formula; symmetry; method; remark; result; experiment
cesium magnesium tin selenide (Cs2MgSn3Se8); P212121; MS2; -; calculated Eg^dir 1.72 eV; band gap 1.92 eV (orthorhombic)
Co-Ga compound CoGa3; P42/mnm; optB86b-vdW; -; formation enthalpy -0.25 eV/atom; formation enthalpy -117.6 kJ/mol (powder, 298 K, direct synthesis calorimetry)
γ′-trinickel aluminide; -; vdW-DF2; -; cell parameter a 3.644 Å; a = 3.57 Å (property table)
Zr-Ag compound Zr2Ag; I4/mmm; HSEsol; -; "cell parameter a 3.237 Å; length of lattice vector c 11.907 Å"; a = 3.246, c = 12.004 Å (X-ray powder diffraction)
Pd-Ga compound Pd2Ga; Pnma; SCAN; -; cell volume per atom 14.4 A^3/atom; volume 14.54 Å³/atom (diffraction)
UAl3; Pm-3m; optB88-vdW; -; spin moment per U atom 2.12 μ_B; -
hcp technetium; P63/mmc; LDA; -; "modulus of elasticity in shear (isotropic) 157 GPa; orientation-averaged Young's modulus 408 GPa; effective isotropic Poisson ratio 0.302; C11 555 GPa; C12 260 GPa; C13 210 GPa"; shear modulus 123 GPa (hcp, polycrystal, 298 K), Young's modulus 322 GPa (hcp, polycrystal, 298 K), Poisson's ratio 0.316 (hcp, polycrystal, 78 K)
monteponite (cadmium monoxide); -; PBE; without LO-TO splitting; maximum zone-center phonon frequency (no LO-TO splitting) 228 cm-1; highest zone-centre phonon 262 cm⁻¹ (rocksalt, infrared measurements)
europium indium arsenide (EuIn2As2); P63/mmc; revPBE; -; magnetic moment per atom 1.40 μB/atom; saturation moment per atom 1.4 μB (hexagonal, single crystal, in a saturating field, 5 K, SQUID magnetisation)
tungsten boride (W5B21); P63/m; rev-vdW-DF2; -; cell volume per atom 8.5 A^3/atom; -
zincblende boron monophosphide; -; r²SCAN0; -; cell volume per atom 11.5 A^3/atom; volume 11.68 Å³/atom (diffraction)
SiP2O7; Pa-3; SCAN; -; formation enthalpy -2.50 eV/atom; -
Ca3Cr2Si3O12; Ia-3d; RPBE; -; bulk modulus B 131 GPa; bulk modulus 162 GPa (300 K, Brillouin scattering)
hexagonal close-packed lutecium; -; RPBE; -; "C33 85.4 GPa; C44 26.9 GPa; C66 28.3 GPa"; C33 80.9 GPa (single crystal), C44 26.79 GPa (single crystal, ultrasonic), C66 29.12 GPa (hcp, single crystal, 77.2 K)
gamma-trigermanium tetranitride; Fd-3m; BEEF-vdW; -; calculated Eg^dir 1.79 eV; -
KAg2PS4; I-42m; PBE; -; "cell parameter a 6.614 Å; length of lattice vector c 8.587 Å"; a = 6.647, c = 8.169 Å (diffraction)
rubidium iron molybdate; P-3m1; r²SCAN+D3; "D3 may have made this false; without LO-TO splitting"; maximum zone-center phonon frequency (no LO-TO splitting) 972 cm-1; -
zero-dimensional perovskite Cs4PbBr6; R-3c; PBEsol; -; "cell parameter a 13.597 Å; length of lattice vector c 17.142 Å"; a = 13.73, c = 17.32 Å (diffraction)
Nb; Im-3m; AM05; -; "longitudinal sound velocity 5.04 km s⁻¹; transverse sound velocity 1.88 km s⁻¹; θD 238 K"; longitudinal speed of sound 4.92 km/s (polycrystal, 293 K), transverse speed of sound 2092 m/s, or 2.092 km/s (293 K), Debye temperature 259 K (calorimetric, T³ term of normal-state heat capacity above Tc)
Magnéli phase tetratitanium heptaoxide; -; r²SCAN0; -; calculated Eg^dir 2.77 eV; -
niobium aluminum carbide (Nb4AlC3); P63/mmc; optB88-vdW; -; formation enthalpy -0.62 eV/atom; -
Tl2TeI6; P21/c; HSE06; -; "cell parameter a 7.863 Å; unit-cell parameter b 8.605 Å; length of lattice vector c 13.610 Å; crystallographic angle β 124.52 deg"; a = 7.765, b = 8.174, c = 13.756 Å (X-ray powder diffraction, on the paper's own axes)
BeAlSiO4(OH); P21/c; revPBE; -; ε∞ 2.86; -
cubic SrTiO3; Pm-3m; vdW-DF3-opt2; -; "modulus of elasticity in shear (isotropic) 117 GPa; orientation-averaged Young's modulus 290 GPa; effective isotropic Poisson ratio 0.235; C11 342 GPa; C12 102 GPa; C13 102 GPa"; shear modulus 116.78 GPa (perovskite, 298 K, Hill average of single-crystal elastic constants, ultrasonic pulse), Young's modulus 267 GPa, Poisson's ratio 0.237, C11 316 GPa (cubic, single crystal, 298 K, adiabatic), C12 102.7 GPa (cubic, single crystal, 298 K)
Sr2Nb2O7; Cmc21; r²SCAN+D3; -; ε∞ 4.37; -
α-trimagnesium diantimonide; -; MS2; -; formation enthalpy -0.37 eV/atom; formation enthalpy -313 kJ/mol (trigonal, 298 K)
wurtzite gallium mononitride; P63mc; SCAN; -; formation enthalpy -0.59 eV/atom; formation enthalpy -130 kJ/mol (a quantity whose measured values have been debated)
Lu-Au compound LuAu2; I4/mmm; optB86b-vdW; -; cell volume per atom 19.7 A^3/atom; -
KV2O4(IO3)3; Ima2; PBE; -; "cell parameter a 13.893 Å; unit-cell parameter b 10.637 Å; length of lattice vector c 8.249 Å"; a = 14.136, b = 10.201, c = 8.064 Å (293 K, diffraction, on the paper's own axes)
Pd2ZrIn; Fm-3m; vdW-DF-cx; -; cell parameter a 6.543 Å; a = 6.553 Å (polycrystal, powder X-ray diffraction)
B2 LuIr; Pm-3m; AM05; -; magnetic moment per atom 0.00 μB/atom; -
caesium hexafluorohafnate; P-3m1; r²SCAN, corrected for spin-orbit coupling; -; formation enthalpy -3.72 eV/atom; -